MgMnO3 ilmenite: theory against experiment

Lattice constant c: calculated: r2SCAN 13.69 Å; PBEsol 13.67 Å; PBE+U 13.86 Å | measured: 13.725 Å (powder neutron diffraction); 13.73 Å (ilmenite, 298 K)
Lattice constant a: calculated: r2SCAN 4.93 Å; PBEsol 4.927 Å; PBE+U 5.014 Å | measured: 4.945 Å (trigonal)